[BEEF-vdW] Ag2Hf5Ta [P-4m2] (remark: doubtful: it includes the strain energy of another functional's geometry): enthalpy of mixing ΔH_mix from the Pm-3n end members Ta3Ag and Hf3Ag = -5.725 meV/atom
[TM] Au2CuPd5 [I4/mmm]: average DOS within approximately ±0.4 eV of the Fermi level = 1.073 states/eV per atom
[optB86b-vdW] CN2NbTa2 [P3m1], P substituting for N (P_{N}) (next to 6 Ta), 1 in 8: average DOS within approximately ±0.4 eV of the Fermi level = 0.433 states/eV per atom
[r2SCAN meta-GGA] AcKSeTe [R3m], I substituting for Se (I_{Se}), 1 in 7 (remark: doubtful): total magnetization of the cell = 0.205 μ_B, maximum local spin moment = 0.011 μ_B
[DFT-LDA] AlCo2Mn [Fm-3m], Ir substituting for Co (Ir_{Co}), 1 in 16 (remark: doubtful: it includes the strain energy of another functional's geometry): energy of substitution = -0.21 eV
[DFT (PBEsol)] CuCr2O4 [Fd-3m]: average DOS within approximately ±0.4 eV of the Fermi level = 0.556 states/eV per atom, electron spin polarization in an energy window around EF = 98.19 %, maximum local spin moment = 2.307 μ_B [measured: CuCr2O4 (Fddd): ordered moment = 2.61 μB (for Cr, 2 K, neutron powder diffraction)]
[DFT (PBEsol)] B2Nb3 [P4/mbm], Zn substituting for Nb (Zn_{Nb}) (12-fold site), 1 in 18: average DOS within approximately ±0.4 eV of the Fermi level = 0.336 states/eV per atom
[PET-MAD-S 1.6 (machine-learned potential)] Sc2AsTe [P63/mmc], (11-20) surface, 3.9 Å film: surface formation energy = 0.81 J/m2
[PET-MAD-S 1.6 (machine-learned potential)] Ca2Pt2Sn [Immm]: min. optical phonon freq. at Γ (imag. as negative) = 62.98 cm^-1
[r2SCAN meta-GGA] AgF5Fr (100) [C2/m], 4.4 Å film: average DOS within approximately ±0.2 eV of the Fermi level = 0.070 states/eV per atom
[r2SCAN meta-GGA] In2Ga2BAs5 [R3m], (11-20) surface, 6.0 Å film: ionization energy = 4.79 eV
[DFT (PBEsol)] AlCo2Fe2 (0001) [R-3m], 8.3 Å film: mean nearest-neighbour distance = 2.348 Å, film thickness (nucleus to nucleus) = 7.038 Å, shortest nearest-neighbor distance = 2.317 Å
[GW (G₀W₀@r2SCAN)] CsP2S7V [C2], neutral S vacancy (Vac_{S}) (site 2 of 4), 33-atom cell: calculated maximum gap around the Fermi energy = 1.760 eV, calculated E_LUMO − E_HOMO = 1.760 eV
[optB88-vdW] In3Sn (100) [I4/mmm], 9.4 Å film: work function Φ = 4.16 eV
[PBEsol+DMFT] W2CoNi [C2/m]: largest long-lived d-shell local moment in the paramagnetic state = 0.419 μ_B, largest instantaneous d-electron local moment = 1.519 μ_B, quasiparticle mass renormalization = 1.454
[HSE06 hybrid DFT] ScInGaN3 [C2], neutral Ga vacancy (site 1 of 2), 36-atom cell (remark: doubtful: the run may have ended in a false, metastable or unconverged electronic or spin state): calculated maximum gap around the Fermi energy = 2.963 eV, calculated E_LUMO − E_HOMO = 0.000 eV
[HSE06 hybrid DFT] In8Se (110) [I4/mmm], 16.0 Å film: average DOS within approximately ±0.2 eV of the Fermi level = 0.336 states/eV per atom
[r2SCAN meta-GGA] Cu2PdSn [Pmn21], neutral Sn vacancy (V_{Sn}), 32-atom cell, from the pure elements: ΔEf = 1.84 eV
[WC] IrNb4Ru5 (100) [P-1], 8.9 Å film (remark: doubtful: it includes the strain energy of another functional's geometry): surface formation energy = 2.59 J/m2
[DFT (PBEsol)] Ag2Al3Sr [P6/mmm], Cu substituting for Ag (Cu_{Ag}), 1 in 12: average DOS within approximately ±0.4 eV of the Fermi level = 0.283 states/eV per atom
[r2SCAN+SOC] Pd2Sc2Sn (100) [P4/mbm], 15.0 Å film: average DOS within approximately ±0.2 eV of the Fermi level = 0.479 states/eV per atom
[r2SCAN+D3(BJ)] TaNb2WSe8 [Pmm2], neutral O interstitial, 24-atom cell, from the pure elements: ΔEf = -1.44 eV
[MN12-SX] CaGa2Pd4Y [P-6m2], neutral Ga vacancy (V_{Ga}), 32-atom cell: average DOS within approximately ±0.4 eV of the Fermi level = 0.372 states/eV per atom
[HSE06 hybrid DFT] Sc5GeTe4 [I4/m], (100) surface, 4.6 Å film: calculated band gap Eg = 0.00 eV
[r2SCAN-L] Nb2WS6 [C2/m], sheet, 1 layer (remark: doubtful): average DOS within approximately ±0.2 eV of the Fermi level = 0.357 states/eV per atom
[r2SCAN meta-GGA] MgPPd3 (010) [P21/m], 3.9 Å film: average DOS within approximately ±0.2 eV of the Fermi level = 0.396 states/eV per atom
[HSE06 hybrid DFT] AlNbO4 [P2/c], neutral O vacancy (V_{O}) (next to 2 Al and 1 Nb), 48-atom cell, from the pure elements (remark: doubtful: it includes the strain energy of another functional's geometry): ΔEf = 5.79 eV
[HSE06 hybrid DFT] NiRuW2 (100) [I4/mmm], 5.7 Å film: calculated band gap Eg = 0.00 eV
[PBEsol+SOC] AuEuGeZn2 [Fmm2]: magnetization M = 1.35 μB per atom
[HSE06 hybrid DFT] AlRu2Ta3 (110) [P4/mmm], 6.3 Å film: average DOS within approximately ±0.2 eV of the Fermi level = 0.483 states/eV per atom
[r2SCAN+SOC] AlAuTa2 (110) [P4mm], 4.0 Å film: average DOS within approximately ±0.2 eV of the Fermi level = 0.858 states/eV per atom
[BEEF-vdW] Nb5As4 [I4/m]: average DOS within approximately ±0.4 eV of the Fermi level = 0.444 states/eV per atom